- Mg₂MnSe₃ in #12, ε_biax = +2% in the (100) plane: PBEsol (remark: doubtful) conduction-band effective mass 0.34 mₑ
- RuSi in Pnma: PET-OMAD-S (machine-learned potential) formation energy -0.65 eV per atom [expt.: RuSi (phase not stated): formation enthalpy -84.098 kJ/mol, or -0.43581 eV/atom]
- Cs2ZrI6 in Fm-3m, +0.8% biaxial strain in the (001) plane: PBEsol strain energy Es 0.242 meV/atom, mean in-plane stress σ∥ (positive = tensile) 0.118 GPa
- Ga₂NP in #156, ε_biax = +1.5% in the (0001) plane: SevenNet-l3i5 (machine-learned potential) strain energy Es 3.698 meV/atom, mean in-plane stress σ∥ (positive = tensile) 2.460 GPa
- 2H AlCu₃ martensite, (001) biaxial strain, ε∥ = -3%, ε⊥ = 0: rSCAN calculated Eg 0.00 eV
- TaSiC2 in P3m1: MACE-MPA-0 (machine-learned potential) second-order elastic constant C44 18.67 GPa, Poisson's ratio (Hill) 0.411, aggregate compressional wave velocity VP 5.357 km/s, polycrystalline transverse sound velocity 2.077 km/s, Debye temperature (elastic) 303.0 K
- HfPtTe₄ in #10: rev-vdW-DF2 average volume per atom 28.3 A^3/atom
- CdNiCl4 in C2/m, -1.2% uniaxial strain along [010]: PBE0 largest local spin magnetic moment μ_spin 1.704 μ_B
- V2SnGe in Pmmm: PET-OMat-S (machine-learned potential) (remark: without LO-TO splitting) highest phonon wavenumber at q = 0 (without LO–TO splitting) 322 cm^-1
- MoN₂Nb in #187: PBE volumetric mass density 8.543 g/cm3, average nearest-neighbour interatomic distance 2.201 angstrom, a 2.919 angstrom, c-axis lattice parameter 5.713 angstrom, Nb-site bond length averaged over the 6 nearest neighbours 2.226 angstrom
- AsIn₅P₄ in #160: PBE a 4.246 angstrom, c-axis lattice parameter 52.01 angstrom, volumetric mass density 4.743 g/cm3, average nearest-neighbour interatomic distance 2.588 angstrom, shortest In nearest-neighbour distance 2.579 angstrom, longest In bond length in the first coordination shell 2.670 angstrom
- CuNiSn₈ in #21: vdW-DF-cx formation energy -0.05 eV per atom
- BaFe2SnO6 in R32: PBEsol formation energy -1.62 eV per atom
- GaP in #216, lattice parameters set to InP values: LDA (remark: without LO-TO splitting) highest phonon wavenumber at q = 0 (without LO–TO splitting) 269 cm^-1 [expt.: unstrained GaP (zinc blende, F-43m): highest zone-centre phonon 367.3 cm⁻¹ (300 K, Raman scattering)]
- AlCoPt₂ in #160: PET-OMat-S (machine-learned potential) Voigt–Reuss–Hill shear modulus 73.84 GPa, E_Hill 195.6 GPa, second-order elastic constant C11 300.5 GPa, second-order elastic constant C12 141.9 GPa, second-order elastic constant C13 110.5 GPa, second-order elastic constant C33 346.5 GPa
- MoN₄Nb₂Zr in #164, ε_biax = +1% in the (112̄0) plane: PBEsol a 2.944 angstrom, c-axis lattice parameter 11.71 angstrom, volumetric mass density 8.178 g/cm3, average nearest-neighbour interatomic distance 2.206 angstrom, shortest Zr nearest-neighbour distance 2.322 angstrom, longest Zr bond length in the first coordination shell 2.326 angstrom
- BiGeSb₃Te₇ in #156: rev-vdW-DF2 average volume per atom 32.1 A^3/atom
- CdTe₂Zn in #160: PBE direction-averaged hole mass mh (harmonic mean) 0.152 mₑ
- BiEu₃P in #187: r2SCAN DOS near EF (about ±0.2 eV) 0.571 states/eV per atom, near-EF spin polarization 97.07 %, largest local spin magnetic moment μ_spin 6.824 μ_B
- AlN₂W in #156: revPBE calculated Eg 0.00 eV
- Ru7Rh3 in P3m1: PBEsol average volume per atom 13.4 A^3/atom
- SrSnS3 in R3m: GLLB-SC conduction-band effective mass 0.27 mₑ
- Mo₃Se₂Te₆W in #8: rev-vdW-DF2 direction-averaged hole mass mh (harmonic mean) 1.989 mₑ
- NaLaZr2O6 in Pmm2, at 6 GPa: HSE06@PBE calculated Eg 5.42 eV
- AsLi₂PS₆ in #8: PBE calculated lowest direct bandgap 1.658 eV
- Ge₃N₈Sn₃ in #174, +1% strain applied along the [11̄00] axis: PBEsol average volume per atom 14.3 A^3/atom
- BaO₂Sn in #160: SCAN calculated lowest direct bandgap 2.624 eV
- CaCo₂Mg₉ in #191, -1.6% strain applied along the [11̄00] axis: PBEsol mean transverse normal strain 0.646 %
- SrCaZr2O6 in P4/mmm: WC (remark: doubtful: it includes the strain energy of another functional's geometry) formation energy -3.40 eV per atom
- NbSi₄Ti₂Zr in #47, at a pressure of 2.5 GPa: PBE DOS near EF (about ±0.2 eV) 0.565 states/eV per atom
- C₂GePb₃ in #156: LDA average volume per atom 20.9 A^3/atom
- Au₃Cu₃Sn₂ in #187, ε_biax = -0.8% in the (101̄0) plane: PBEsol c-axis lattice parameter 4.208 angstrom, volumetric mass density 12.72 g/cm3, average nearest-neighbour interatomic distance 2.718 angstrom, longest Au bond length in the first coordination shell 3.230 angstrom, strain component in the direction normal to (101̄0) 1.562 %